DFT results

At the DFT (PBEsol) level, Al3AsSb2 (Imm2) shows a transverse speed of sound in a polycrystal of 2.787 km/s, an elastic Debye temperature of 308.1 K and a hole mass (harmonic mean over directions) of 0.188 m_e. According to MACE-MPA-0 (machine-learned potential), CrPbSTe (R3m) (remark: not the ground state; doubtful: it relaxed to a cell whose proportions differ from the given one's by over 8%) has a formation energy of -0.31 eV/atom. According to DFT-LDA, ordered AlAs0.25Sb0.75 (R3m) has a hole mass (harmonic mean over directions) of 0.218 m_e, a shear modulus (Hill average) of 34.06 GPa, a Young's modulus (Hill average) of 85.82 GPa, an elastic constant C11 of 110.2 GPa and an elastic constant C12 of 36.54 GPa. According to MACE-MPA-0 (machine-learned potential), ClCu (P4/nmm) has an energy relative to the rocksalt structure of -156.3 meV/atom. Experimentally, MgTe (F-43m) has a band gap of 3.5 eV (quoted in the Experimental column of Table 1). According to HSE06 hybrid DFT, rock-salt MgTe has a theoretical band gap of 1.10 eV. According to MACE-MPA-0 (machine-learned potential), NbO4Zr (C2/m) has a formation energy of -3.01 eV/atom. At the DFT (PBE) level, C2HfN3Nb4 (R3m) shows a theoretical band gap of 0.00 eV. At the PET-OMat-S (machine-learned potential) level, NbWCrSi6 (I4mm) shows a lowest optical phonon at the zone centre (negative if imaginary) of 119.3 cm⁻¹. At the DFT-LDA level, HfN2W (P-6m2) (+2% biaxial strain in the (10-10) plane, other dimensions held) shows a density of states within about 0.2 eV of the Fermi level of 0.158 states/eV per atom, a mean Fermi velocity of 2.860 10⁵ m/s, an energy relative to the unstrained cell of 20.71 meV/atom and a mean in-plane stress, positive in tension of 14.87 GPa. Experiment gives unstrained In2O3 (bixbyite, Ia-3) an optical gap of 3.71 eV. At the DFT-LDA level, corundum-type In2O3 (R-3c) (-1% biaxial strain in the (0001) plane) shows a theoretical smallest direct gap of 1.143 eV. According to DFT (PBEsol), Mn3NNi (Pm-3m) has a net magnetic moment of 1.42 μB/atom. At the PBE+D3 level, ordered InSe0.5S0.5 (P6_3mc) shows a volume of 28.3 Å³/atom.